## Pt3Hg (space group Pm-3m, No. 221), (1 1 1) slab, 11.5 Å slab
DFT-PBEsol results
WF: 5.32 eV

## Hf2ZrS5Se (space group Cm, No. 8)
HSE06@PBE results
computed lowest direct band-gap energy E_dir: 1.863 eV

## SiSSe, phosphorus-for-selenium substitution in a sheet, 1 out of 12
MACE-MPA-0 (machine-learned potential) results
ΔE_sub: 0.97 eV

## NiSi (nickel monosilicide), (001)-oriented film, thickness of about 11 Å, with substitution of the outermost Ni by Co
DFT-PBEsol results
WF: 4.56 eV

## Na2Se (sodium selenide) (space group I4/mmm, No. 139)
DFT-PBE results
volume: 26.7 Å³ per atom
experiment: Na2Se (Fm-3m): volume 26.31 Å³/atom (diffraction)

## CdSbS2Br (space group C2/m, No. 12), silicon-for-antimony substitution, 25% Si substitution
DFT-PBEsol results
cell spin magnetic moment: 1 μ_B
maximum local spin moment: 0.203 μ_B

## delta-gallium selenide (space group P6_3mc, No. 186), isolated sheet, 2-layer slab
DFT (LDA) results
electron affinity χ: 4.39 eV
experiment: GaSe (phase not stated): electron affinity 3.35 eV

## TiIn (space group P-6m2)
DFT-PBE results
magnetization M: 0.23 μB/atom

## TiCuAl4 (space group P4/nmm), V substituting for Ti, 1 in 4
DFT (LDA) results
N(E) within ~0.4 eV of EF: 0.685 states/eV per atom
cell spin magnetic moment: 0.004 μ_B
maximum local spin moment: 0.007 μ_B

## TiMo, (010)-oriented film, roughly 9 Å in thickness, corresponding to a {110} face of the cubic parent
DFT (LDA) results
WF: 4.86 eV

## BN (boron nitride) (space group P-6m2, No. 187)
GW (G₀W₀@PBE) results
computed energy band gap: 6.11 eV
experiment: optical gap 6.04 eV (deep-UV cryogenic micro-photoluminescence of the exciton)

## IrCu6Al (space group P4/mmm, No. 123), ruthenium-for-iridium substitution, 1 out of 4
DFT-PBE results
ΔE_sub: 0.58 eV